First-principles data

[PBEsol] Rh6Al2B (Fm-3m), Sn substituting for Al, 1 in 8: mean density of states in a window of roughly ±0.4 eV centred on E_F = 0.730 states/eV per atom
[HISS] MnGa₄ (R-3m): mean density of states in a window of roughly ±0.4 eV centred on E_F = 0.211 states/eV per atom, largest single-site spin moment (m_max) = 2.958 μB; vs expt.: MnGa4 (cubic PtHg4 type, Im-3m): ordered moment = 0.8 μB (for Mn, 1.5 K, neutron powder diffraction)
[r²SCAN+SOC] Sc₉Ga₃O₂ (P-3m1), V_{Sc}⁰ (13-fold site), 28-site supercell: mean density of states in a window of roughly ±0.4 eV centred on E_F = 0.780 states/eV per atom
[TM] Y₂Pd₆Sb₃ (P-62m): mean density of states in a window of roughly ±0.4 eV centred on E_F = 0.442 states/eV per atom
[PBEsol+SOC] UFe₄Al₈ (C2/m), Cd_{Al} (12-fold site), substitution level 1/16: mean density of states in a window of roughly ±0.4 eV centred on E_F = 0.943 states/eV per atom, M_tot per cell = 11.93 μB, largest single-site spin moment (m_max) = 1.452 μB, maximum magnitude of the site-projected orbital moment = 1.366 μB
[optB88-vdW] Ni₂SnAs (Pmmn), In_{Sn}, substitution level 1/8: mean density of states in a window of roughly ±0.4 eV centred on E_F = 0.531 states/eV per atom
[rVV10] 2H-niobium disulphide (P6₃/mmc), Mg_{Nb}, substitution level 1/8: mean density of states in a window of roughly ±0.4 eV centred on E_F = 0.622 states/eV per atom
[PBEsol] Ti₂SiSb₃ (P-4m2), Bi_{Sb} (9-fold site), substitution level 1/12: mean density of states in a window of roughly ±0.4 eV centred on E_F = 0.404 states/eV per atom
[r²SCAN] TiCoPdGa (F-43m), In substituting for Ga, 1 in 8: mean density of states in a window of roughly ±0.4 eV centred on E_F = 0.365 states/eV per atom, spin polarization near E_F = 30.29 %, largest single-site spin moment (m_max) = 1.603 μB
[HSE06] SnGe5Si8 (R3m), neutral Si vacancy (site 8 of 8), 42-atom cell (remark: doubtful: a label or description may not fit the structure that was computed): mean density of states in a window of roughly ±0.4 eV centred on E_F = 0.120 states/eV per atom
[r²SCAN] MgNi₄Sb (F-43m), Ag_{Mg}, substitution level 1/4: mean density of states in a window of roughly ±0.4 eV centred on E_F = 0.963 states/eV per atom
[r²SCAN] Pd2NiZn (P4/mmm), neutral Pd vacancy, 32-atom cell: mean density of states in a window of roughly ±0.4 eV centred on E_F = 0.656 states/eV per atom, spin polarization near E_F = -59.36 %, M_tot per cell = 6.718 μB, largest single-site spin moment (m_max) = 0.839 μB